{"compound": "zinc blende ZnSe", "system": "+3% biaxial strain in the (111) plane, other dimensions held", "method": "GGA-PBE", "remark": "without LO-TO splitting", "top zone-centre optical mode [cm^-1]": 183, "expt.": "unstrained ZnSe (zinc blende, F-43m): highest zone-centre phonon 205 cm⁻¹ (powder, 300 K, Raman scattering)"}
{"compound": "NbMo3S8", "space_group": "Imm2", "method": "r2SCAN+D3(BJ)", "remark": "doubtful", "electronic DOS in a window of about ±0.4 eV centered on the Fermi energy [states/eV per atom]": 0.228}
{"compound": "TaNbO5", "space_group": "Pm", "method": "MACE-MPA-0 (machine-learned potential)", "remark": "doubtful", "volume per atom [Å^3/atom]": 14}
{"compound": "CoNiGeSi", "space_group": "Pmn21", "system": "-3.6% biaxial strain in the (001) plane", "method": "GGA-PBEsol", "calculated electronic band gap [eV]": 0.0}
{"compound": "YNdO3", "space_group": "P3m1", "method": "GGA-PBE", "volume per atom [Å^3/atom]": 15}
{"compound": "HgZnS2", "space_group": "P6_3mc", "system": "+2.25% shear strain between [1-100] and [0001]", "method": "GGA-PBEsol", "calculated electronic band gap [eV]": 0.4}
{"compound": "Ta2Nb5VN8", "space_group": "P3m1", "system": "at 3 GPa", "method": "r2SCAN meta-GGA", "electronic DOS in a window of about ±0.4 eV centered on the Fermi energy [states/eV per atom]": 0.344}
{"compound": "Ca3PbF8", "space_group": "Cmmm", "system": "-3% biaxial strain in the (001) plane", "method": "HSE06@PBE", "calculated electronic band gap [eV]": 6.5}
{"compound": "skutterudite YOs4P12", "method": "GGA-PBE", "remark": "doubtful", "electronic DOS in a window of about ±0.4 eV centered on the Fermi energy [states/eV per atom]": 0.212}
{"compound": "Ge2Sb2Te5", "space_group": "Cm", "method": "HSE06 hybrid DFT", "remark": "doubtful: the gap is so narrow that the bands may be crossed or inverted", "calculated smallest valence-to-conduction band gap at the same k-point [eV]": 0.198, "expt.": "Ge2Sb2Te5 (alloy, P-3m1): optical gap 0.5 eV (optical absorption edge)"}
{"compound": "Pt6Si5", "space_group": "P2_1/m", "system": "-3% uniaxial strain along [010]", "method": "r2SCAN meta-GGA", "volume per atom [Å^3/atom]": 15}
{"compound": "In4BAl3N8", "space_group": "Cm", "method": "DFT-LDA", "directionally averaged hole effective mass (harmonic mean) [m₀]": 0.442}